Calculated properties

We ran DFT (PBEsol) on tetragonal Ag1 As2 Ga3 S2 (space group P-4m2) (constrained to the AgGa<sub>3</sub>As<sub>2</sub>Se<sub>2</sub> lattice) and found that its computed band gap is 0.0 eV.
When orthorhombic ordered MgZn<sub>0.5</sub>Cd<sub>0.5</sub>TiO<sub>4</sub> (space group Imm2) is calculated with DFT (PBEsol), the computed band gap is 2.2 eV.
In the lab, GaS (3-layer polytype, R-3m) shows a band gap of 2.55 eV (film, room-temperature photoluminescence). We ran mBEEF on GaS (space group R-3m) (-1% uniaxial strain along [11-20]) and found that its computed band gap is 2.2 eV.
Experiment gives InSb (zincblende, F-43m) at ambient pressure a band gap of 0.18 eV (298 K). We ran hybrid DFT (HSE06) on zinc-blende InSb (space group F-43m) (at 1 GPa) and found that its computed band gap is 0.4 eV.
In experiments on unstrained LaAlO3 (perovskite, R-3c), the band gap is 5.6 eV. When rhombohedral lanthanum aluminate (shear strain of +0.75% between the [1-100] and [11-20] directions) is calculated with QSGW (remark: doubtful: the cell may not be fully relaxed), the computed band gap is 6.2 eV.
We ran DD-PBE0+SOC on monoclinic B2 La2 O4 S1 Se1 (space group Cm) and found that its computed band gap is 4.5 eV.
We ran DSH on InAl3Ga3P4Sb3 (space group Cm) (+3% biaxial strain in the (001) plane, other dimensions held) and found that its computed band gap is 1.0 eV.
We ran r2SCAN0 on trigonal Hg2 Sn1 Te4 Zn1 (space group P3m1) (remark: doubtful) and found that its computed band gap is 1.3 eV.
When tetragonal Au2 Ge2 Y1 (space group I4/mmm) (at a pressure of 6 GPa) is calculated with HSEsol, the computed band gap is 0.0 eV.
When monoclinic ordered Cs<sub>1.5</sub>Rb<sub>0.5</sub>CuP (space group Pm) (-3.6% (100) biaxial strain) is calculated with DFT (PBEsol), the computed band gap is 0.8 eV.
When IO2F (space group Cc) (+1% biaxial strain in the (010) plane) is calculated with DD-r2SCANH, the computed band gap is 4.5 eV.
When tetragonal Al1 Sc2 Zn1 (space group P4/mmm) is calculated with DFT (r2SCAN), the computed band gap is 0.0 eV.
We ran hybrid DFT (HSE06) on orthorhombic Bi1 Cu1 La2 S5 (space group Ima2) and found that its computed band gap is 2.3 eV.
When orthorhombic Ti<sub>3</sub>Sn is calculated with PBEsol+DMFT, the computed band gap is 0.0 eV.
We ran HLE17 on hexagonal Se2 Te4 W3 (space group P-6m2) and found that its computed band gap is 0.1 eV.
We ran LDA (VWN) on trigonal Ag2 In1 La1 O4 (space group P-3m1) and found that its computed band gap is 0.5 eV.
We ran DFT (r2SCAN) on cubic Ir1 Nb1 Pb1 (space group F-43m) and found that its computed band gap is 1.0 eV.
We ran hybrid DFT (HSE06) on InAlBi2 (space group P-4m2) (on the lattice of InAlSb2) and found that its computed band gap is 0.0 eV.
We ran SCAN on TaNb5N6 (space group R32) and found that its computed band gap is 0.0 eV.
When tetragonal Ag1 Al1 Se4 Zn2 (space group I-42m) is calculated with evGW0@PBEsol, the computed band gap is 2.3 eV.
When orthorhombic Co2 Si2 W1 (space group Fmmm) is calculated with hybrid DFT (HSE06), the computed band gap is 0.0 eV.
When orthorhombic Na<sub>3</sub>AsS<sub>4</sub> (sodium thioarsenate) (space group Pmn2<sub>1</sub>) is calculated with hybrid DFT (HSE06), the computed band gap is 3.5 eV.
When beta-BaZrP<sub>2</sub>O<sub>8</sub> is calculated with DFT-LDA, the computed band gap is 3.9 eV.
We ran DFT (PBEsol) on monoclinic Co1 Pt1 Se4 (space group P2/m) ([010] axis strained by +3%, remaining dimensions unchanged) and found that its computed band gap is 0.0 eV.
When HfZrSn2Se4Te4 (space group C2/m) is calculated with HISS, the computed band gap is 0.0 eV.
We ran hybrid DFT (HSE06) on Ba2SiS4 (space group P21/m) and found that its computed band gap is 4.2 eV.
When hexagonal ordered Sn<sub>0.5</sub>Ge<sub>0.5</sub> (space group P-6m2) is calculated with r2SCAN+SOC, the computed band gap is 0.0 eV.
We ran B3LYP on Cd3ZnS4 (space group P-43m) and found that its computed band gap is 2.6 eV.
We ran hybrid DFT (HSE06) on tetragonal Al1 In2 N3 (space group I-4m2) (-0.75% (001) biaxial strain) and found that its computed band gap is 1.6 eV.
When ScCdNi4 (space group F-43m) is calculated with PBEsol+DMFT, the computed band gap is 0.0 eV.
We ran HISS on Ca3ZnO4 (space group Cmmm) and found that its computed band gap is 5.6 eV.
When rhombohedral Al1 Bi1 In3 P3 (space group R3m) is calculated with hybrid DFT (HSE06), the computed band gap is 0.6 eV.